DFT results

crystal	symmetry	case	expt.	theory	remark	result
ordered Ba0.5Ca0.5TiO3	P4/mmm	uniaxially strained by +2% along [001]	-	PBE	-	energy difference ΔE with respect to the unstrained lattice 3.659 meV per atom; tension-positive uniaxial stress 4.582 GPa
NaCrSe2	R-3m	-	-	mBJ	-	calculated band gap E_g 1.66 eV
ordered Si2.5Ge0.5N4	Pm	(001) biaxial strain, ε = +3%	-	PBE	doubtful	energy difference ΔE with respect to the unstrained lattice 25.08 meV per atom
Ag3Cu3Sn2	P-6m2	+2.4% uniaxial strain along [1-100], other dimensions held	-	r²SCAN	-	mean nearest-neighbour distance 2.796 Å; min. Sn–1NN distance 2.849 Å; longest Sn–X distance (X = first-shell neighbor) 2.975 Å
ordered Ga0.5In0.5Sb	Ima2	-	-	PET-OMAD-S (machine-learned potential)	-	bulk modulus B 43 GPa
AuSn	P3m1	-	AuSn (nickel arsenide structure, P63/mmc): formation enthalpy = -31 kJ/mol, or -0.16 eV/atom	PBE	-	formation energy -0.02 eV/atom
Ga3V3N8	P-6	-	-	PBEsol	-	volume per atom 12.8 Å³ per atom
ordered CuCl0.5I0.5	Pmc21	-	-	HSEsol	-	calculated direct gap E_g,dir 2.271 eV
nitratine (NaNO3)	R-3c	-	-	PBE+D3	-	lowest q = 0 optical phonon frequency ν_opt (minus sign if imaginary) 55.14 cm⁻¹
ordered Si0.5Sn0.5	I-4m2	under 1.5 GPa pressure	-	PBE	-	electronic density of states near the Fermi level (within about 0.2 eV) 0.406 states/eV per atom; mean magnitude of the group velocity on the Fermi surface 12.33 10⁵ m/s
AgIn2	I4/mmm	initial space group I4/mmm	AgIn2 (I4/mcm): volume = 22.17 Å³/atom (diffraction)	rev-vdW-DF2	-	volume per atom 23.3 Å³ per atom
In2AlPAs2	Imm2	[010], [001] shear strain component = +3%	-	r²SCAN	-	calculated direct gap E_g,dir 1.024 eV
TiO	P63/mmc	-	-	GFN1-xTB (tight binding)	-	electronic density of states near the Fermi level (within about 0.2 eV) 0.848 states/eV per atom; mean magnitude of the group velocity on the Fermi surface 0.833 10⁵ m/s; energy per atom referenced to the C2/m structure 205.8 meV per atom
MnFePd3Ni3	P4mm	(001) biaxial strain, ε = -1%	-	LDA	-	net magnetization 1.14 μB/atom
Co2PtNi	C2/m	(001) biaxial strain, ε = +3.6%	-	MACE-MPA-0 (machine-learned potential)	-	volume per atom 12.8 Å³ per atom
Co6Pd	C2/m	+2.4% (001) biaxial strain, out-of-plane dimension fixed	-	MEAM (force field)	-	energy difference ΔE with respect to the unstrained lattice 20.96 meV per atom; average in-plane stress (tensile positive) 11.20 GPa
SrGeN2	P4/nmm	-	-	AM05	without LO-TO splitting	ω_max(Γ) 731 cm⁻¹
ordered ZnS0.5Se0.5	P3m1	-	-	PBE+D3	-	hole effective mass (harmonic mean over directions) 0.319 mₑ
half-Heusler YNiBi	F-43m	(001) biaxial strain, ε = -1.5%	-	revPBE	-	energy difference ΔE with respect to the unstrained lattice 6.491 meV per atom; average in-plane stress (tensile positive) -3.096 GPa
GeBiSbTe4	-	ultrathin sheet, ε_biax = +2% in plane	-	PBEsol	doubtful	electron affinity χ 4.59 eV
SbBN2	R3m	-	-	rev-vdW-DF2	-	volume per atom 10.8 Å³ per atom
ordered CdScIn0.5Ga0.5O4	C2/m	-	-	HSEsol	-	calculated direct gap E_g,dir 3.295 eV
A15 V3Ir	-	-	-	PBEsol	-	electronic density of states near the Fermi level (within about 0.2 eV) 0.668 states/eV per atom
PbBiScTe4	I-4m2	-	-	r²SCAN	-	mass per unit volume 6.619 g cm⁻³; mean nearest-neighbour distance 3.018 Å; unit-cell parameter a 6.230 Å; cell parameter along the c axis 12.56 Å; mean distance d_avg of the 2 nearest atoms from the Sc site 2.916 Å